Computed values

Within PBEsol, Ru2CoNiAl4 [R-3m, rhombohedral] is found to have a lattice constant a of 4.119 Å and a lattice constant c of 20.16 Å.
The (1 0 0) surface of GeSc2SeTe3 [Imm2, orthorhombic] (8.7 Å thick layer) was studied in rev-vdW-DF2, where its ionization potential equals 4.88 eV.
The (100) surface of Ru3Pt [Imm2] (6.8 Å film) was studied in PBEsol, where its surface energy equals 3.30 J/m².
Within rev-vdW-DF2, Br_Te (next to 3 Zr) in ZrTaTe4 [P-3m1, trigonal] (25% Br-doped) is found to have a lattice constant a of 3.718 Å, a mean distance from the doped site to its 3 nearest neighbours of 2.800 Å and a change in volume per atom of -2.596 %.
Within HSE06@PBE, a nanosheet of ordered BiSbSe1.5Te1.5 [Cm, monoclinic] (N = 2 layers) is found to have a calculated band gap of 0.73 eV.
Within PBEsol, the (11-20) surface of tungsten phosphide (WP) [P-6m2, hexagonal] (8.0 Å thick layer) is found to have a mean distance to the nearest neighbour of 2.413 Å, a distance between the film's outermost nuclei of 6.791 Å and a shortest distance between two atoms of 2.375 Å.
Ba2SrCl6 [P-62m, hexagonal] was studied in PBEsol, where its mean electronic relative permittivity equals 3.429, its long-wavelength refractive index (mean over directions) equals 1.852 and its birefringence (extraordinary less ordinary index) equals -0.033.
Ta_W in ordered W0.5Mo0.5SSe [P3m1, trigonal] (sublattice concentration 1/4) was studied in GFN1-xTB (tight binding), where its calculated widest gap near the Fermi level equals 0.982 eV and its calculated gap between filled and empty levels equals 0.000 eV. When W0.5Mo0.5SSe (alloy, P63/mmc) is measured, the optical gap is 1.74 eV (nanostructure, UV-Vis absorbance).
Within rev-vdW-DF2, a nanosheet of 2H-tungsten ditelluride [P6_3/mmc, hexagonal] (1-layer slab) is found to have an ionization potential of 4.87 eV.
ordered GaP0.5Sb0.5 [I-42d, tetragonal] was studied in LDA, where its volume equals 23.4 Å³ per atom.
The (11-20) surface of InAlAsSb [P3m1] (13.0 Å film) was studied in r2SCAN, where its electron affinity equals 4.03 eV.
S_Se⁰ in ordered WS1.5Se0.5 [P3m1, trigonal] (24-atom host supercell, chemical potentials taken from the elemental phases) was studied in rev-vdW-DF2, where its defect formation energy equals -0.70 eV.